As measured, C3S8 (P-1) has a = 4.42, b = 9.136, c = 11.762 Å (X-ray diffraction, on the paper's own axes). Within r2SCAN+D3(BJ), C3S8 (P-1) (at 1.5 GPa) is found to have a lattice constant a of 4.151 Å, a lattice constant b of 8.981 Å, a lattice constant c of 11.44 Å, a density of 2.351 g/cm³, a mean distance to the nearest neighbour of 1.742 Å and a shortest distance from C to its first shell of neighbours of 1.364 Å.